Computed values

LaCI (space group C2/m, monoclinic) by r2SCAN+rVV10 → volume 28.4 Å³/atom
Li24P8O31 (space group Cm, monoclinic) by r2SCAN+rVV10 → ΔE_f -2.57 eV per atom
PtSrP (space group P6_3/mmc, hexagonal) by r2SCAN, from the Fermi surface → average Drude plasma frequency 5.07 eV
TlOBr (space group R-3m, rhombohedral) by r2SCAN+rVV10 → density ρ 8.15 g/cc, formation energy ΔE_cp relative to the most competing phases 24 meV per atom
TaErO4 (space group I4_1/amd, tetragonal) by r2SCAN (remark: 4f levels left out) → calculated band-gap energy 5.00 eV
BiNa2K (space group Fm-3m, cubic) by r2SCAN+rVV10 → ΔE_f -0.53 eV per atom
Al2TeO6 (space group P4_2/mnm, tetragonal) by an optimally tuned hybrid (PBE-based, with a spin-orbit correction) → calculated lowest direct band gap minus fundamental band gap from the optimally tuned hybrid 0.00 eV
VLi3F6 (space group C2/m, monoclinic) by r2SCAN+U (remark: the magnetic order is undecided) → magnetization M 0.20 μB per atom
Ga5Zn2Au4Ca3 (space group Immm, orthorhombic) by r2SCAN → magnetization M 0.00 μB per atom
TiVH3 (space group Pmm2) by r2SCAN → density ρ 4.39 g/cc, atomisation energy per atom 3.64 eV per atom, density of states at the Fermi level 0.177 per eV per atom
La3LiSb2Te2 (space group P4/mmm, tetragonal) by a learned potential, quasi-harmonic to first order, on a structure that the potential relaxed and DFT didn't → average linear thermal expansion coefficient at 300 K (machine-learning potential) 11.4 ×10⁻⁶ K⁻¹, linear thermal expansivity α averaged over 300–1000 K with a machine-learned force field 11.6 ×10⁻⁶ K⁻¹, MLIP-predicted mode-averaged Gruneisen parameter at T = 300 K 1.47, α_V K_T (300 K, ML potential) 1.80 MPa/K, α_a(300 K) from a machine-learned interatomic potential 10.8 ×10⁻⁶ K⁻¹, α_b (300 K, MLIP) 10.8 ×10⁻⁶ K⁻¹
L12 Mn3Rh (space group Pm-3m) by r2SCAN → volume 14.1 Å³/atom
LuLaO3 (space group Pnma, orthorhombic) by HSE06 → calculated min. direct gap 6.37 eV [experimental value: optical gap 5.6 eV (at an unstated temperature, on a single crystal)]
CuCsTe (space group P6_3/mmc, hexagonal) by HSE06 → calculated band-gap energy 1.49 eV
Mg2Pt5Zn3 (space group Cmmm) by r2SCAN → density ρ 13.89 g/cc, formation energy ΔE_cp relative to the most competing phases -6 meV per atom, atomisation energy per atom 4.38 eV per atom, density of states at the Fermi level 0.24 per eV per atom
ScTeCl (space group C2/m, monoclinic) by HSE06 → calculated min. direct gap 1.82 eV
ThZnPN (space group R-3m) by PBEsol (remark: without LO-TO splitting) → highest Γ-point phonon frequency 509 cm^-1
MgNb2Ni3P3 (space group Pnma) by a learned potential, at 300 K with vibrations, on a structure that the potential relaxed and DFT didn't → volume at 300 K from a machine-learned potential including vibrational effects 13.02 Å³/atom
BeTlF3 (space group Cmc2_1, orthorhombic) by r2SCAN (remark: without LO-TO splitting) → highest Γ-point phonon frequency 877 cm^-1
YTe (space group P6_3/mmc, hexagonal) by r2SCAN+rVV10 → ΔE_f -1.56 eV per atom
V3B4 (space group Immm, orthorhombic) by r2SCAN → calculated band-gap energy 0.00 eV
chalcopyrite AlCuS2, carriers: electrons by a thermal average over PBEsol's bands (fitted to HSE06's) → n-type conductivity effective mass from HSE06 bands 0.364 m_0
U3TmK3O12 (space group R-3m, rhombohedral) by r2SCAN → shear modulus μ 68 GPa, modulus of elasticity 174 GPa
VTaTe (space group P4/nmm, tetragonal) by r2SCAN+rVV10 → density ρ 9.85 g/cc, atomisation energy per atom 5.42 eV per atom, density of states at the Fermi level 0.397 per eV per atom